First-principles data

SevenNet-l3i5 (machine-learned potential) run on Pr2AuO4 in I4/mmm finished: V/N = 15 Å^3/atom
SevenNet-0 (machine-learned potential) run on Ti2MnOs in Fm-3m finished: V/N = 14 Å^3/atom
r2SCAN run on PbZn2SSe2 in P-3m1 finished: V/N = 21 Å^3/atom
PBE run on Cu3AsP2Cl2 in Fmm2, at 4.5 GPa finished: V/N = 19 Å^3/atom
PBE run on ZrMoC2 in R-3m, -1.2% uniaxial strain along [0001] finished: V/N = 11 Å^3/atom
rigid-ion Morse (force field) run on tetragonal BaTiO3 in P4mm, at 8 GPa (remark: doubtful) finished: V/N = 12 Å^3/atom; vs lab value: BaTiO3 (P4mm) at ambient pressure: volume = 12.86 Å³/atom (diffraction)
r2SCAN run on Pd in Fm-3m, -3% biaxial strain in the (001) plane finished: V/N = 15 Å^3/atom; vs lab value: unstrained Pd (Fm-3m): volume = 14.75 Å³/atom (diffraction)
SevenNet-0 (machine-learned potential) run on Ga2BAs3 in P3m1, at 1 GPa finished: V/N = 20 Å^3/atom
PBEsol run on C15 ZrZn2 in Fd-3m finished: V/N = 16 Å^3/atom; vs lab value: volume = 16.86 Å³/atom (diffraction)
LDA run on Sc2TaNbO8 in P2, -2.4% uniaxial strain along [100] finished: V/N = 11 Å^3/atom
PBE+D3(BJ) run on Sr4As2O in I4/mmm, +3% uniaxial strain along [110] finished: V/N = 27 Å^3/atom
r2SCAN run on Ba2OBr2 in Ibam finished: V/N = 32 Å^3/atom
GFN1-xTB (tight binding) run on Al2Ga2P3As in Pm finished: V/N = 22 Å^3/atom
PBE+D3 run on CdI2-type SnSe2, -1% uniaxial strain along [1-100] finished: V/N = 26 Å^3/atom; vs lab value: unstrained SnSe2 (P-3m1): volume = 25.74 Å³/atom (diffraction)
MACE-MPA-0 (machine-learned potential) run on Mn5C2 in C2/c, -3% biaxial strain in the (001) plane finished: V/N = 9 Å^3/atom; vs lab value: unstrained Mn5C2 (C2/c): volume = 9.66 Å³/atom (298 K, diffraction)
r2SCAN run on Sc3InN4 in C2/c finished: V/N = 12 Å^3/atom
PET-MAD-S 1.6 (machine-learned potential) run on Sr2PbTi3O9 in P4/mmm, -1% biaxial strain in the (001) plane finished: V/N = 12 Å^3/atom
PBEsol run on Ni2Cu3 in C2/m, +1.5% biaxial strain in the (100) plane finished: V/N = 11 Å^3/atom
PET-OMat-S (machine-learned potential) run on KLaPt2Sb2 in Pmm2 finished: V/N = 27 Å^3/atom
CHGNet 0.3.0 (machine-learned potential) run on FeNbO4 in Cmmm, -2% biaxial strain in the (001) plane (remark: not the ground state) finished: V/N = 11 Å^3/atom; vs lab value: unstrained FeNbO4 (P2/c): volume = 10.82 Å³/atom (diffraction)
PET-OMat-S (machine-learned potential) run on HAuO2 in Pnnm, at 10 GPa finished: V/N = 10 Å^3/atom
optB88-vdW run on WMoSTe3 in P3m1 finished: V/N = 25 Å^3/atom
r2SCAN run on TaMo2N3 in P-3m1, at 6 GPa finished: V/N = 10 Å^3/atom
revPBE run on MgZnO2 in P3m1 finished: V/N = 13 Å^3/atom